| compound | space group | case | lab value | method | remark | result |
|---|---|---|---|---|---|---|
| Cd2Hg2SeTe3 | P-4m2 | - | - | HSE06 | - | calculated largest eigenvalue gap in the neighborhood of the Fermi level 0.501 eV; calculated energy gap between occupied and unoccupied states 0.501 eV |
| NaSe2 | I-42d, #122 | - | - | HSE06 | - | calculated largest eigenvalue gap in the neighborhood of the Fermi level 2.133 eV; calculated energy gap between occupied and unoccupied states 2.133 eV |
| Cd4Hg2S5Te | C222 | neutral S-on-Hg antisite, 24-atom cell | - | mBEEF | - | calculated largest eigenvalue gap in the neighborhood of the Fermi level 1.204 eV; calculated energy gap between occupied and unoccupied states 1.204 eV |
| Na2ScAgCl6 | R3, #146 | neutral vacancy on the Na sublattice (site 2 of 2), supercell of 30 atoms | - | r²SCAN | - | calculated largest eigenvalue gap in the neighborhood of the Fermi level 3.380 eV; calculated energy gap between occupied and unoccupied states 0.000 eV |
| LiUBO5 | P2_1/c, #14 | - | - | PBEsol+SOC | - | calculated largest eigenvalue gap in the neighborhood of the Fermi level 1.830 eV; calculated energy gap between occupied and unoccupied states 1.830 eV |
| AlZrTaO6 | P4_2nm, #102 | neutral native O interstitial, supercell of 36 atoms | - | LDA | - | calculated largest eigenvalue gap in the neighborhood of the Fermi level 3.030 eV; calculated energy gap between occupied and unoccupied states 3.030 eV |
| AgCdAlTe3 | Cm, #8 | Co replacing Al, on 1 of 6 sublattice sites | - | r²SCAN | doubtful: the moment doesn't fit the electron count, so bands are partly filled on this k-mesh | calculated largest eigenvalue gap in the neighborhood of the Fermi level 0.802 eV; calculated energy gap between occupied and unoccupied states 0.000 eV |
| Mg2PN3 | Cmc2_1, #36 | Fe replacing P, on 1 of 6 sublattice sites | undoped Mg2PN3 (Cmc21): band gap 5.0 eV (powder, diffuse reflectance) | HSE06 | doubtful: the run may have ended in a false, metastable or unconverged electronic or spin state | calculated largest eigenvalue gap in the neighborhood of the Fermi level 2.834 eV; calculated energy gap between occupied and unoccupied states 2.834 eV; net spin magnetization integrated over the cell 1 μ_B; maximum local spin moment 0.837 μ_B |
| orthorhombic CuGeO3 | - | Ni replacing Ge, on 1 of 6 sublattice sites | undoped CuGeO3 (Pmma): optical gap 3.5 eV (roughly, at an unstated temperature, from the absorption edge) | HSE06 | not the ground state; doubtful | calculated largest eigenvalue gap in the neighborhood of the Fermi level 1.687 eV; calculated energy gap between occupied and unoccupied states 0.470 eV; net spin magnetization integrated over the cell 2 μ_B; maximum local spin moment 1.989 μ_B |
| Sb4SeTe5 | Cm, #8 | - | - | PBE0-1/3 | - | calculated largest eigenvalue gap in the neighborhood of the Fermi level 1.190 eV; calculated energy gap between occupied and unoccupied states 1.190 eV |
| Ge3Sn2SiN8 | Pm, #6 | - | - | HSE06@PBE | - | calculated largest eigenvalue gap in the neighborhood of the Fermi level 2.791 eV; calculated energy gap between occupied and unoccupied states 2.791 eV |
| Mg2RhBiO6 | R3, #146 | - | - | mBEEF | - | calculated largest eigenvalue gap in the neighborhood of the Fermi level 1.127 eV; calculated energy gap between occupied and unoccupied states 0.220 eV |